Calculated properties

Task: estimate the DFT (r2SCAN) result for PtCu (Pmmn).
Answer: volume 13.8 Å³/atom

Q: What does r2SCAN+rVV10 give for Ni4AgSe8 (F-43m) (+0.8% uniaxial strain along [111])?
A: The volume is 19.9 Å³/atom.

Task: estimate the rVV10 result for CSe$_{2}$ (carbon diselenide) (P4$_{2}$/mnm).
Answer: volume 28.9 Å³/atom

Q: What does DFT (PBEsol) give for inverse perovskite Ti$_{3}$InN (+2.4% biaxial strain in the (111) plane)?
A: The volume is 14.6 Å³/atom.

Task: estimate the MACE-MPA-0 (machine-learned potential) result for InAl$_{3}$SbAs$_{3}$ (Pmm2).
Answer: volume 26.3 Å³/atom

Task: estimate the DFT (PBEsol) result for CsYbS$_{2}$ (P6$_{3}$/mmc).
Answer: volume 26.9 Å³/atom

Q: What does DFT (r2SCAN) give for LaLiF4 (P4/mmm)?
A: The volume is 14.0 Å³/atom.

Q: What does PET-MAD-S 1.6 (machine-learned potential) give for HfNb$_{2}$MoC$_{4}$ (C2/m) (-1.5% uniaxial strain along [001])?
A: The volume is 11.2 Å³/atom.

Q: What does DFT (r2SCAN) give for ZrTiCoSi$_{2}$ (I$\bar{4}$m2)?
A: The volume is 15.4 Å³/atom.

Q: What does SevenNet-0+D3(BJ) (machine-learned potential) give for Na$_{3}$CrO$_{8}$ (I$\bar{4}$2m)?
A: The volume is 11.6 Å³/atom.

Task: estimate the DFT (r2SCAN) result for Nb (Im-3m).
Answer: volume 18.0 Å³/atom
As measured, it has a volume of 17.98 Å³/atom (diffraction).

Q: What does DFT (PBEsol) give for B2PSb (P3m1)?
A: The volume is 14.6 Å³/atom.

Task: estimate the DFT (r2SCAN) result for NaAlSiO$_{4}$ (I$\bar{4}$) (I-4 order with 100% unlike pairs).
Answer: volume 13.3 Å³/atom
Experiment gives NaAlSiO4 (P32) a volume of 13.44 Å³/atom (300 K, diffraction).

Q: What does DFT (PBEsol) give for CoAu$_{3}$In$_{3}$Sn (Pmm2) (spins alternating (100) planes)?
A: The volume is 19.4 Å³/atom.

Task: estimate the vdW-DF result for In2S3 (R-3m).
Answer: volume 25.0 Å³/atom
When In2S3 (R-3c) is measured, the volume is 21.83 Å³/atom (diffraction).

Q: What does DFT (r2SCAN) give for BaSnZrTiO6 (P4mm)?
A: The volume is 14.0 Å³/atom.

Task: estimate the PET-OMAD-S (machine-learned potential) result for Hg2Mg3S4Se (R3m).
Answer: volume 24.3 Å³/atom

Task: estimate the EAM (force field) result for Fe6Pt5Ni (Immm) (-1% biaxial strain in the (100) plane).
Answer: volume 12.4 Å³/atom

Q: What does PET-MAD-S 1.6 (machine-learned potential) give for PbSiP$_{2}$ (I$\bar{4}$2d)?
A: The volume is 22.9 Å³/atom.

Task: estimate the DFT (PBEsol) result for ordered Hg$_{0.75}$Zn$_{0.25}$Se (Amm2) (+0.5% biaxial strain in the (100) plane).
Answer: volume 27.3 Å³/atom

Q: What does r2SCAN+D3(BJ) give for B19 WIr (Pmma) (+1.2% uniaxial strain along [001])?
A: The volume is 14.8 Å³/atom.
Experimentally, unstrained WIr (Pmma) has a volume of 14.78 Å³/atom (diffraction).

Task: estimate the MS2 result for dhcp aluminium (P6$_{3}$/mmc) (+0.75% biaxial strain in the (0001) plane).
Answer: volume 16.5 Å³/atom
Experimentally, unstrained Al (Fm-3m) has a volume of 16.60 Å³/atom (diffraction).

Q: What does DFT (PBEsol) give for Fe$_{5}$PdNi$_{6}$ (Cmmm) (-3% uniaxial strain along [100])?
A: The volume is 11.1 Å³/atom.

Q: What does DFT (PBEsol) give for HgGa$_{6}$Al (P4/mmm) (at 10 GPa)?
A: The volume is 16.2 Å³/atom.

Task: estimate the DFT (r2SCAN) result for Ni2SnSb (P-6m2) (+2.25% biaxial strain in the (11-20) plane).
Answer: volume 17.4 Å³/atom

Q: What does DFT (PBEsol) give for double perovskite WCdBa2O6 (Fm-3m) (under 12 GPa pressure)?
A: The volume is 13.4 Å³/atom.

Task: estimate the rev-vdW-DF2 result for TiTa$_{2}$SnSe$_{8}$ (P2/m).
Answer: volume 23.2 Å³/atom

Task: estimate the DFT (r2SCAN) result for LiScPdGe (P4$_{2}$22).
Answer: volume 16.4 Å³/atom

Q: What does r2SCAN+D3(BJ) give for Al$_{2}$NP (R3m) (-0.8% biaxial strain in the (10-10) plane)?
A: The volume is 14.6 Å³/atom.

Task: estimate the BEEF-vdW result for TaRh2 (Immm).
Answer: volume 15.5 Å³/atom

Q: What does DFT (r2SCAN) give for Nb$_{2}$Ni$_{7}$ (C2/m)?
A: The volume is 11.9 Å³/atom.

Task: estimate the DFT-LDA result for InAg$_{2}$Sb (P4/mmm).
Answer: volume 22.2 Å³/atom